First-principles data

Within r2SCAN, La2Au [Pnma] is found to have a lattice constant a of 7.467 Å, a b-axis length of 5.183 Å and a c of 9.488 Å. In experiments on it, a = 7.506 Å (single crystal, 295 K, single-crystal X-ray diffraction, on the paper's own axes).
Mn3Ga2Al2 [C2/m] was studied in PBEsol, where its polycrystalline longitudinal sound velocity equals 5.946 km s⁻¹, its S-wave velocity of the polycrystalline material equals 3.345 km s⁻¹ and its Debye characteristic temperature from elastic data equals 470.1 K.
Within r2SCAN, the point defect Vac(Cd)⁰ (site 1 of 2) in ordered Cd0.5Zn0.5S [Pmm2, no. 25] (24-atom supercell, elemental reference states) is found to have an energy of formation of 4.26 eV.
A (100) slab of ordered GaP0.4Sb0.6 [Imm2, no. 44] (film thickness 4.1 Å) was studied in r2SCAN-L (remark: doubtful: it includes the strain energy of another functional's geometry), where its E_surf equals 0.45 J/m^2.